Calculated properties

crystal & space group & theory & cell volume per atom [A^3/atom] & expt. \\
\hline
Ag1 La1 O1 S1 & P3m1 & PET-OMat-S (machine-learned potential) & 22 & Ag1 La1 O1 S1 (P4/nmm): volume 18.74 Å³/atom (diffraction) \\